ilmenite-type MgMnO3 by HSE06 -> formation energy from the elements -2.2 eV/atom
CrMoO4 in I41md by r2SCAN+U -> maximum local magnetic moment 2.41 Bohr magnetons, spontaneous magnetization 0.73 T, energy change from FM to the most stable non-FM ordering 18 meV per magnetic atom
SrZn2N2 in P-3m1, trigonal by HSEsol -> calculated VBM–CBM gap 1.8 eV [expt.: band gap = 1.6 eV (powder)]
LuYO2I2 in P4mm, tetragonal by r2SCAN+rVV10 -> formation energy from the elements -3.0 eV/atom
RbHg5Cl11 in C2/m by r2SCAN+D3 -> magnetization M 0.0 μB/atom
RbKI2 in R-3m, rhombohedral by HSE06 -> calculated VBM–CBM gap 5.0 eV
LuCu5S4 in P2/m, monoclinic by r2SCAN -> cell volume per atom 17 Å³/atom
alpha-Hg3S2Cl2 by HSE06+D3 -> calculated direct band gap 3.11 eV, density 6.95 g/cm^3, decomposition energy ΔEd (compound minus competing phases) -50 meV/atom [expt.: optical gap = 3.2 eV, density = 6.845 g/cm³ (corderoite, calculated from X-ray cell)]
LaCrOTe in P4/nmm, tetragonal by r2SCAN -> maximum local magnetic moment 3.82 Bohr magnetons, spontaneous magnetization 0.00 T, energy change from FM to the most stable non-FM ordering -440.1 meV per magnetic atom
rubidium dititanate (Rb2Ti2O5) in C2/c, monoclinic by r2SCAN+U -> cell volume per atom 16 Å³/atom
SrIn2Te2Cl2 in P3m1, trigonal by HSE06 -> calculated VBM–CBM gap 1.9 eV
Rb2Ag2SnSe4 in Ibam, orthorhombic by r2SCAN+rVV10 -> formation energy from the elements -0.8 eV/atom